DFT results

SevenNet-l3i5 (machine-learned potential) run on Mn5SSe3Te (No. 160) (remark: not the ground state) finished: mean atomic volume = 26 Å³ per atom
PBEsol run on GePb2Si2C4Sn (No. 1) finished: mean atomic volume = 16 Å³ per atom
r²SCAN run on TaTiSi2C4 (P3m1) finished: mean atomic volume = 12 Å³ per atom
HSE06 run on MoPd4 (No. 166) finished: mean atomic volume = 15 Å³ per atom
BLYP run on BeHgCdSe3 (No. 44) finished: mean atomic volume = 27 Å³ per atom
r²SCAN+rVV10 run on Pb2SnCl6 (No. 166) finished: mean atomic volume = 30 Å³ per atom
PBEsol run on CsNaHgF6 (P3m1) (remark: doubtful: two programs disagree under PBEsol) finished: mean atomic volume = 19 Å³ per atom
PBEsol run on NaAlZrO4 (I-4) finished: mean atomic volume = 16 Å³ per atom
MS0 run on Sn6SiO8 (No. 216) finished: mean atomic volume = 18 Å³ per atom; vs lab value: Sn6SiO8 (P63mc): volume = 18.77 Å³/atom (diffraction)
HSE06 run on MgYScPt2 (No. 119), +0.5% (001) biaxial strain finished: mean atomic volume = 21 Å³ per atom
HSE06 run on β-cristobalite SiO2 (No. 122) finished: mean atomic volume = 15 Å³ per atom; vs lab value: SiO2 (P3121): volume = 12.58 Å³/atom (diffraction)
r²SCAN run on beta-ZrMo2O8, [100] axis strained uniaxially by +1% finished: mean atomic volume = 13 Å³ per atom; vs lab value: unstrained ZrMo2O8 (C2/c): volume = 13.00 Å³/atom (diffraction)
rVV10 run on NbMo2Se2Te4 (No. 156) finished: mean atomic volume = 26 Å³ per atom
r²SCAN+D3(BJ) run on cubic perovskite AgTaO3 finished: mean atomic volume = 12 Å³ per atom; vs lab value: AgTaO3 (R3c): volume = 12.10 Å³/atom (diffraction)
LDA run on InAl4P4Sb (No. 160), [11-20] axis strained uniaxially by -1.5% finished: mean atomic volume = 22 Å³ per atom
MS-B86bl run on CdTe (No. 160) finished: mean atomic volume = 36 Å³ per atom; vs lab value: CdTe (F-43m): volume = 34.01 Å³/atom (diffraction)
HSE06 run on PtRhB2 (I-4m2) finished: mean atomic volume = 13 Å³ per atom
SCAN+rVV10 run on Ba3STe2 (I4/mmm) finished: mean atomic volume = 40 Å³ per atom
SevenNet-l3i5 (machine-learned potential) run on YCo (P21/m) finished: mean atomic volume = 20 Å³ per atom
optB88-vdW run on AuSn2 (No. 166) finished: mean atomic volume = 27 Å³ per atom; vs lab value: AuSn2 (Pbca): volume = 23.72 Å³/atom (diffraction)
PET-OMat-S (machine-learned potential) run on Al4PAs2Sb (No. 111), [110] axis strained uniaxially by +2.4% finished: mean atomic volume = 25 Å³ per atom
r²SCAN run on Au2LiZn4 (No. 166) finished: mean atomic volume = 16 Å³ per atom
rMS-RPBEl run on Ti2CuB2 (P4/mbm) finished: mean atomic volume = 11 Å³ per atom
PET-MAD-S 1.6 (machine-learned potential) run on MgZnSe2 (R-3m), -2% biaxial strain in the (0001) plane finished: mean atomic volume = 19 Å³ per atom
MACE-MPA-0 (machine-learned potential) run on MgRh5 (P-62m), +2% biaxial strain in the (0001) plane finished: mean atomic volume = 15 Å³ per atom
PBEsol run on AlPO4 (P21), +1.2% biaxial strain in the (001) plane finished: mean atomic volume = 16 Å³ per atom; vs lab value: unstrained AlPO4 (P3121): volume = 12.89 Å³/atom (diffraction)
MACE-MPA-0 (machine-learned potential) run on CsKAsH (No. 156) finished: mean atomic volume = 35 Å³ per atom
LDA run on NiAs-type NbS finished: mean atomic volume = 15 Å³ per atom; vs lab value: volume = 15.42 Å³/atom (diffraction)
PET-MAD-S 1.6 (machine-learned potential) run on Li2SiS3 (Imm2) finished: mean atomic volume = 19 Å³ per atom
LDA run on NbRhPtPd (No. 119) finished: mean atomic volume = 15 Å³ per atom
GFN1-xTB (tight binding) run on InAl3P3As (No. 38), pressurized to 2 GPa finished: mean atomic volume = 22 Å³ per atom
GAM run on CsRbS2 (No. 44) finished: mean atomic volume = 41 Å³ per atom